Simulation summary

LDA run on UAs [Pm-3m], neutral arsenic vacancy defect, 32-atom cell finished: average DOS within approximately ±0.4 eV of the Fermi level = 2.685 states/eV per atom, spin polarization ratio near the Fermi energy = 69.99 %, M_tot per cell = 41.25 Bohr magnetons, highest spin moment of any atom = 2.136 Bohr magnetons
vdW-DF-C09 run on NiBiO4 [I41md] finished: net magnetization = 0.1 Bohr magnetons per atom
MACE-MPA-0 (machine-learned potential) run on YbBi2O4I [P4/mmm] finished: volume per atom = 20 Å³/atom [experiment: volume 17.92 Å³/atom (diffraction)]
HSE run on K2SiH6 [P-3m1], (11-20) facet, 7.9 Å film finished: surface energy = 0.4 J/m2
LDA run on Be2H3BO5 [P1], neutral oxygen vacancy defect (site 2 of 5), 33-atom cell finished: calculated widest gap in the density of states around E_F = 4.119 eV, calculated E_gap (HOMO-LUMO) = 4.119 eV
WC run on Pb5SSe2Te2 [C2/m], (010) facet, 4.4 Å film finished: VBM depth below vacuum = 4.6 eV
r²SCAN run on sillimanite (Al2SiO5), substitutional zinc impurity at the silicon site, 1 in 4 finished: unit-cell parameter a = 7.773 Å, lattice constant b = 5.819 Å, c-axis length = 7.546 Å, mean dopant–neighbour distance over the 4 closest atoms = 1.857 Å, ΔV_atom/V_atom = 2.731 %
HSE run on Y3Bi2S [P-3m1], substitutional molybdenum impurity at the bismuth site, 1 in 8 finished: average DOS within approximately ±0.4 eV of the Fermi level = 0.229 states/eV per atom